Simulation summary

[RPBE] intermetallic Au3Bi [Pmmn, No. 59], (100) slab, 7.0 Å thick film: theoretical band gap = 0.00 eV
[HSE06@PBE] cubic AlAs, (110) slab, 4.1 Å thick film: theoretical smallest direct gap = 2.842 eV [experiment: bulk AlAs (cubic, F-43m): smallest direct gap = 2.95 eV]
[SevenNet-0 (machine-learned potential)] intermetallic CrSn2 [P6_422, No. 181]: volume = 22.1 Å³/atom [experiment: CrSn2 (Fddd): volume = 19.68 Å³/atom (diffraction)]
[DFT (PBEsol)] In2AlGaAs3Sb [Pm], Fe substituting for Al, 1 in 4: substitution energy = 2.03 eV
[rev-vdW-DF2] PdPtSe2S2 [P-1], sheet, 1 layer: electron affinity = 4.30 eV
[PBE+D3(BJ)] gallium sulfide GaS [R-3m, No. 166], nanosheet, 2 ML: ionization potential = 5.90 eV [experiment: GaS (P63/mmc): ionisation energy = 6.5 eV]
[DFT (PBE)] intermetallic FeCo2Pd [P4mm, No. 99], (110) slab, 5.6 Å thick film: density of states within about 0.2 eV of the Fermi level = 1.005 states/eV per atom, spin polarisation near the Fermi level = -70.91 %, largest spin moment on one atom = 3.007 μB
[DFT (PBE)] magnesium cadmium sulfide MgCd2S3 [I-4m2, No. 119], Sb-on-S substitution (next to 4 Cd), sublattice concentration 1/15: theoretical widest gap near the Fermi level = 1.003 eV, theoretical gap between filled and empty levels = 0.000 eV
[DFT (PBEsol)] intermetallic FeCoNi2 [P4mm, No. 99], (110) slab, 3.5 Å thick film: mean distance to the nearest neighbour = 2.351 Å, distance between the film's outermost nuclei = 1.805 Å, shortest distance between two atoms = 2.298 Å
[WC] BN, nanosheet: electron affinity = 1.24 eV
[DFT (PBE)] InSb-I (remark: doubtful: it includes the strain energy of another functional's geometry): formation energy = -0.11 eV/atom [experiment: formation enthalpy = -30.5 kJ/mol (zincblende, 300 K)]
[DFT (PBE)] ordered Ta0.5Nb0.5As0.5P0.5 [Imm2, No. 44], (010) slab, 5.1 Å thick film: work function = 4.43 eV